First-principles data

PbSn₃O₈ in Cmmm / r2SCAN+rVV10 / lowest zone-center optical phonon frequency (negative if imaginary): 92.21 cm⁻¹
ordered Sc₀.₇₅In₀.₂₅N in R-3m, -3% biaxial strain in the (0001) plane, other dimensions held / LAK / effective mass of electrons: 0.45 m_e
rock-salt silver monoiodide / PET-MAD-S 1.6+D3(BJ) (machine-learned potential) / mean atomic volume: 28 Å³ per atom; vs lab value: AgI (P6mm): volume 34.45 Å³/atom (diffraction)
RuCoNi in C2/m, +3% uniaxial strain along [010] / MACE-MPA-0 (machine-learned potential) / E(ε) − E(0): 7.653 meV atom⁻¹ / axial stress under uniaxial loading (tensile positive): 6.475 GPa
19H-carborundum in P3m1, +1.5% uniaxial strain along [0001] / HSE06@PBE / calculated E_gap: 2.9 eV; vs lab value: unstrained SiC (hexagonal, c = 1.5117 nm, P63mc): band gap 2.86 eV (300 K)
cubic perovskite caesium cadmium fluoride in Pm-3m, +3.6% uniaxial strain along [001], other dimensions held / r²SCAN (remark: doubtful) / orientationally averaged effective hole mass (harmonic average): 1.081 m_e
Cs₂LiInCl₆ in R-3m, +0.8% biaxial strain in the (0001) plane / GGA-PBEsol / mean atomic volume: 28 Å³ per atom; vs lab value: unstrained Cs2LiInCl6 (R-3m): volume 28.02 Å³/atom (diffraction)
BaCaTi2O6 in P4/mmm, +4.5% biaxial strain in the (001) plane / GGA-PBEsol / strain perpendicular to the (001) plane: -2.380 %
KAlRu₂O₆ in Imm2 / GGA-PBEsol (remark: doubtful: the average over energy may be far from the value at the Fermi level itself, and can even change the other way) / near-Fermi-level density of states (DOS, window half-width ≈ 0.2 eV): 0.648 states/eV per atom
ordered MgSe₀.₂₅Te₀.₇₅ in P3m1, -1% biaxial strain in the (0001) plane / LDA (remark: without LO-TO splitting) / highest-frequency Γ mode without LO–TO splitting: 313 cm⁻¹
CdZnTiSe₄ in I-4, -3% biaxial strain in the (001) plane / GGA-PBEsol (remark: doubtful) / effective mass of electrons: 0.84 m_e
ordered ZnSe₀.₅S₀.₅ in P6₃mc / SevenNet-0 (machine-learned potential) / mean atomic volume: 22 Å³ per atom
alpha-quartz silicon(IV) oxide in P3₂21, at 4.5 GPa / SevenNet-l3i5 (machine-learned potential) / mean atomic volume: 12 Å³ per atom; vs lab value: SiO2 (P3221) at ambient pressure: volume 12.56 Å³/atom (diffraction)
ordered Hf₀.₅Zr₀.₅N in P4/mmm / revPBE / near-Fermi-level density of states (DOS, window half-width ≈ 0.2 eV): 0.322 states/eV per atom / average vF: 9.807 10⁵ m/s / shear modulus (VRH average): 144.4 GPa / polycrystalline Young's modulus (Hill): 361.5 GPa / elastic modulus C11: 428.8 GPa / elastic modulus C12: 187.5 GPa
cubic perovskite RbZnF3 in Pm-3m / r2SCAN+D4 (remark: without LO-TO splitting) / highest-frequency Γ mode without LO–TO splitting: 381 cm⁻¹
HfS2, sheet / LDA (VWN) / calculated Eg (direct): 1.899 eV
L12 FeAu₃ / r²SCAN (remark: not the ground state; doubtful) / average vF: 2.586 10⁵ m/s
VNbN2 in Pmm2 / revPBE / calculated E_gap: 0.0 eV
TaCo₃ in R-3m, +1.2% biaxial strain in the (0001) plane / PET-OMAD-S (machine-learned potential) / E(ε) − E(0): 4.709 meV atom⁻¹ / avg. in-plane stress (+ = tension): 5.295 GPa
ordered Hf₀.₅Zr₀.₅WMo in Imm2, +1.5% biaxial strain in the (001) plane / PET-MAD-S 1.6 (machine-learned potential) / E(ε) − E(0): 6.461 meV atom⁻¹ / avg. in-plane stress (+ = tension): 3.740 GPa
Ba₂TaRuO₆ in P4/mmm, -3% uniaxial strain along [100] / MACE-MPA-0 (machine-learned potential) / mean atomic volume: 14 Å³ per atom
ordered GaAs₀.₄Sb₀.₆ in R3m, -2% biaxial strain in the (0001) plane / GGA-PBEsol / mean atomic volume: 25 Å³ per atom
B1 indium monoantimonide, +1% uniaxial strain along [111], other dimensions held / GGA-PBE (remark: doubtful: the k-mesh, or the interpolation on it, may be too coarse) / near-Fermi-level density of states (DOS, window half-width ≈ 0.2 eV): 0.626 states/eV per atom / average vF: 9.900 10⁵ m/s
Pd₂Au₃Ag in C2/m, +0.5% biaxial strain in the (001) plane / EAM (force field) / mean atomic volume: 16 Å³ per atom
TaNbRu6 in P4/mmm, +1.2% shear strain between [001] and [110] / GGA-PBEsol / calculated E_gap: 0.0 eV
Co₂InSb in C2/m, -4.5% biaxial strain in the (100) plane / vdW-DF-C09 / near-Fermi-level density of states (DOS, window half-width ≈ 0.2 eV): 1.102 states/eV per atom
Fe3Pt2Ni3 in Pmmm, +1.5% shear strain between [100] and [010] / GGA-PBE / near-Fermi-level density of states (DOS, window half-width ≈ 0.2 eV): 0.699 states/eV per atom / degree of spin polarisation around EF: -49.43 % / largest local magnetic moment (spin contribution): 2.938 μ_B / E(ε) − E(0): 1.122 meV atom⁻¹ / shear stress τ: 1.893 GPa
GaBNAs in Pmn2₁ / r²SCAN / calculated Eg (direct): 0.907 eV
AlB2-type CaGa₂ / PET-OMAD-S (machine-learned potential) (remark: doubtful: it relaxed to a cell whose proportions differ from the given one's by over 8%) / mean atomic volume: 21 Å³ per atom
ordered Ta₀.₇₅Nb₀.₂₅C in Cmmm, -3% uniaxial strain along [010] / revTPSS / near-Fermi-level density of states (DOS, window half-width ≈ 0.2 eV): 0.324 states/eV per atom
NbGaP in P-62m / LDA / near-Fermi-level density of states (DOS, window half-width ≈ 0.2 eV): 0.509 states/eV per atom
PbMgSSe in P3m1 / HSEsol / calculated Eg (direct): 2.315 eV